Calculated properties

Measurements on SbNS2Cl6 (Immm) find a volume of 26.22 Å³/atom (diffraction). At the r2SCAN+rVV10 level, SbNS2Cl6 (Immm) shows a volume per atom of 25.2 A^3/atom.
In experiments on YbMg2 (P63/mmc), the volume is 28.33 Å³/atom (diffraction). At the DFT-r2SCAN level, MgZn2-type YbMg2 shows a volume per atom of 26.8 A^3/atom.